Computed values

Q: What does vdW-DF give for thortveitite-type manganese pyrovanadate?
A: The magnetic moment per atom is 0.91 μB/atom.

Q: What does PBEsol give for L10 CoPt [P4/mmm] (at 1.5 GPa)?
A: The magnetic moment per atom is 1.10 μB/atom.
In the lab, CoPt (P4/mmm) at ambient pressure shows a net moment of 1.2 μB/atom.

Q: What does PBEsol give for monoclinic MoNbTi₂O₈ [C2/m] (at 2 GPa)?
A: The magnetic moment per atom is 0.14 μB/atom.

Q: What does r2SCAN give for trigonal CoAl₂ [P3̄m1] (at 8 GPa)?
A: The magnetic moment per atom is 0.25 μB/atom.